Computed values

AlScYN3 (space group No. 156) was studied in DFT-PBEsol (remark: doubtful: the gap is so narrow that the bands may be inverted), where its electron effective mass equals 0.27 m_e.
Within DFT-PBEsol, BaCaAuAs (space group F-43m) is found to have a hole mass (harmonic mean over directions) of 0.238 m_e, a shear modulus (Hill average) of 18.79 GPa, a Young's modulus (Hill average) of 49.84 GPa, an elastic constant C11 of 94.52 GPa and an elastic constant C12 of 24.47 GPa.
SrZn5 (space group P6/mmm) was studied in SOGGA11, where its density of states within about 0.2 eV of the Fermi level equals 0.386 states/eV per atom.
AlGa3P2As2 (space group No. 160) (+3% biaxial strain in the (11-20) plane) was studied in DFT-PBEsol (remark: doubtful), where its mean electronic relative permittivity equals 11.87 and its long-wavelength refractive index (mean over directions) equals 3.445.
CdGa3Ba (space group No. 107) was studied in DFT (r2SCAN) (remark: without LO-TO splitting), where its highest zone-center phonon equals 171 cm-1.
RuSi2Al6 (space group No. 189) (on the lattice of RuGa2Al6) was studied in r²SCAN+SOC (remark: doubtful), where its density of states within about 0.2 eV of the Fermi level equals 0.367 states/eV per atom.
Zn4AgInLa6 (space group No. 139) was studied in MACE-MPA-0 (machine-learned potential), where its formation energy equals -0.35 eV/atom.
Within r²SCAN+D3(BJ), SnNbS2Se2 (space group No. 164) (-1.2% biaxial strain in the (0001) plane) (remark: without LO-TO splitting) is found to have a highest zone-center phonon of 376 cm-1.
TaP2 (space group No. 191) was studied in DFT (r2SCAN), where its formation energy equals 0.35 eV/atom.
Within DFT-PBEsol, SnNiF6 (space group No. 148) (-3% uniaxial strain along [0001], other dimensions held) is found to have a lowest optical phonon at the zone centre (negative if imaginary) of 138.2 cm⁻¹.
Ba2Ag2SnAs (space group P-6m2) was studied in MACE-MPA-0 (machine-learned potential), where its bulk modulus equals 33 GPa.
MgSc2CSn (space group P4/mmm) was studied in DFT (r2SCAN), where its density of states within about 0.4 eV of the Fermi level equals 0.151 states/eV per atom.
TaGaO4 (space group No. 109) was studied in DFT-PBEsol, where its static dielectric constant equals 39.2.
PtPd3Mn4 (space group No. 123) was studied in PET-OMat-S (machine-learned potential) (remark: not the ground state), where its volume equals 15.2 Å³/atom.
GeBi2Te4 (space group No. 166) (-1.2% uniaxial strain along [1-100]) was studied in r²SCAN+rVV10, where its lowest optical phonon at the zone centre (negative if imaginary) equals 28.95 cm⁻¹.
rhombohedral perovskite NbKO3 (-0.5% biaxial strain in the (10-10) plane) was studied in PET-OMat-S (machine-learned potential), where its volume equals 13.7 Å³/atom. In the lab, unstrained NbKO3 (P4mm) shows a volume of 12.98 Å³/atom (diffraction).
Within hybrid DFT (HSE06), BeAgAuGeO4 (space group I-4) is found to have a computed band gap of 1.09 eV.
Ge3Si3C2 (space group No. 25) (at 4.5 GPa) was studied in SevenNet-0 (machine-learned potential) (remark: doubtful: it relaxed to a cell whose proportions differ from the given one's by over 8%), where its volume equals 15.2 Å³/atom.
Within optB88-vdW, Tl2SeI4 (space group No. 139) is found to have an electron effective mass of 0.43 m_e.
Within SevenNet-0 (machine-learned potential), Pb2O3 (space group P21/c) is found to have a volume of 16.3 Å³/atom. In the lab, it shows a volume of 15.28 Å³/atom (diffraction).
Within DFT-PBEsol, PtS (space group No. 131) (-1% uniaxial strain along [100]) (remark: without LO-TO splitting) is found to have a highest zone-center phonon of 477 cm-1.
MoNbTe4 (space group No. 187) was studied in PET-MAD-S 1.6 (machine-learned potential) (remark: doubtful: it includes the strain energy of another functional's geometry), where its formation energy equals -0.42 eV/atom.
Within N12, MgCu2GeTe4 (space group I-42m) (remark: doubtful: the gap is so narrow that the bands may be inverted) is found to have a hole mass (harmonic mean over directions) of 0.101 m_e.
AgCu3Nb6 (space group No. 38) was studied in DFT (r2SCAN), where its lowest optical phonon at the zone centre (negative if imaginary) equals 57.04 cm⁻¹.